formula & space group & system & method & remark & mean atomic volume [Å³ per atom] & experiment \\
\hline
Be3MgO4 & I-42m & - & GGA-PBE & - & 8.1 & - \\
HZO (HfZrO$_{4}$) & Cmmm, no. 65 & under an applied pressure of 4 GPa & PET-MAD-S 1.6 (machine-learned potential) & - & 12.5 & - \\
tetragonal cadmium diphosphide & - & - & PET-MAD-S 1.6 (machine-learned potential) & - & 23.4 & volume 23.04 Å³/atom (diffraction) \\
α-chromium & - & - & r2SCAN meta-GGA & - & 11.2 & volume 11.99 Å³/atom (diffraction) \\
NaLiSbNbS6 & R3 & - & MACE-MPA-0 (machine-learned potential) & - & 24.6 & - \\
CdHgSSe & R3m, no. 160 & ε_[0001] = -1%, uniaxial & Stillinger-Weber (force field) & - & 26.2 & - \\
S & P3221 & - & PET-OMAD-S+D3(BJ) (machine-learned potential) & - & 20.8 & S (Fddd): volume 25.76 Å³/atom (298 K, diffraction) \\
rock salt titanium nitride & - & - & GGA-PBE & - & 9.6 & volume 9.51 Å³/atom (diffraction) \\
Ge7SeTe6 & R3 & -2.4% biaxial strain in the (0001) plane & PET-MAD-S 1.6 (machine-learned potential) & - & 27.2 & - \\
Na2Bi2O3Se & Imm2 & - & PBE+D3(BJ) & - & 20.8 & - \\
Sr2TiSnO6 & I4/m & +1.6% uniaxial strain along [001] & CHGNet 0.3.0+D3(BJ) (machine-learned potential) & - & 12.8 & - \\
InGaTe$_{2}$ & I222, no. 23 & - & PET-MAD-S 1.6 (machine-learned potential) & - & 31.0 & - \\
hafnium ditelluride (HfTe$_{2}$) & P$\bar{3}$m1, no. 164 & biaxially strained by -1% in the (0001) plane & PBE+D3(BJ) & - & 28.2 & - \\
Ta$_{2}$W$_{3}$N$_{5}$ & P$\bar{6}$m2, no. 187 & biaxially strained by +2.4% in the (0001) plane & GGA-PBE & - & 11.0 & - \\
Zr$_{3}$Si$_{5}$C$_{8}$ & P$\bar{4}$, no. 81 & - & DFT-LDA & - & 12.1 & - \\
silver (Ag) & Im$\bar{3}$m, no. 229 & - & r2SCAN meta-GGA & - & 17.5 & Ag (Fm-3m): volume 17.05 Å³/atom (293 K, diffraction) \\
Hg$_{2}$TeS & Fmmm, no. 69 & - & GGA-PBEsol & - & 25.1 & - \\
HfTiN$_{2}$ & C2/m, no. 12 & - & PET-MAD-S 1.6 (machine-learned potential) & - & 10.7 & - \\
Ga5P3AsSb & Cm & - & GGA-PBEsol & doubtful: it relaxed to a cell whose proportions differ from the given one's by over 8% & 22.2 & - \\
Sr$_{2}$SbCl & P3m1, no. 156 & - & GGA-PBEsol & - & 38.5 & - \\
AlBNP & P$\bar{6}$m2, no. 187 & ε_[11$\bar{2}$0] = -4.5%, uniaxial & PBE+D3(BJ) & - & 13.6 & - \\
Hf$_{2}$GeSiO$_{8}$ & Imm2, no. 44 & - & revTPSS & - & 10.7 & - \\
chromium phosphide (CrP) & P6$_{3}$/mmc, no. 194 & starting prototype: NiAs & PET-OMat-S (machine-learned potential) & - & 12.3 & CrP (Pnma): volume 12.47 Å³/atom (diffraction) \\
rock salt silver bromide & Fm$\bar{3}$m, no. 225 & biaxially strained by -1% in the (111) plane & PET-MAD-S 1.6+D3(BJ) (machine-learned potential) & - & 23.6 & unstrained AgBr (Fm-3m): volume 24.04 Å³/atom (diffraction) \\
MgSnAs$_{2}$ & R3m, no. 160 & ε_[11$\bar{2}$0] = -0.75%, uniaxial & PET-MAD-S 1.6 (machine-learned potential) & - & 27.8 & - \\
MnFePtCo5 & Pmmm & -1% uniaxial strain along [010] & MACE-MPA-0 (machine-learned potential) & - & 12.0 & - \\
Co$_{2}$Cu$_{2}$Al & Imm2, no. 44 & ε_[100] = -1%, uniaxial & PET-OMat-S (machine-learned potential) & - & 11.8 & - \\
BaGdAuAl$_{3}$ & Fddd, no. 70 & - & PBE+U & - & 25.4 & - \\
LaAg2 & Imma & +2% biaxial strain in the (010) plane & GGA-PBEsol & - & 23.5 & - \\
Mg$_{2}$TiSiO$_{6}$ & R3, no. 146 & under an applied pressure of 3 GPa & GGA-PBE & - & 9.6 & - \\
CdSnO2 & P4mm & - & PBE+D3(BJ) & - & 17.0 & - \\
Pb4SSe3 & R-3m & +2% uniaxial strain along [11-20] & GFN1-xTB (tight binding) & - & 25.3 & - \\